First-principles data

crystal & space group & experimental value & method & volume [Å³/atom] \\
\hline
orthorhombic Ag-Al compound AgAl & Pmmn, No. 59 & AgAl (R-3m): volume = 17.18 Å³/atom (diffraction) & r2SCAN & 16.3 \\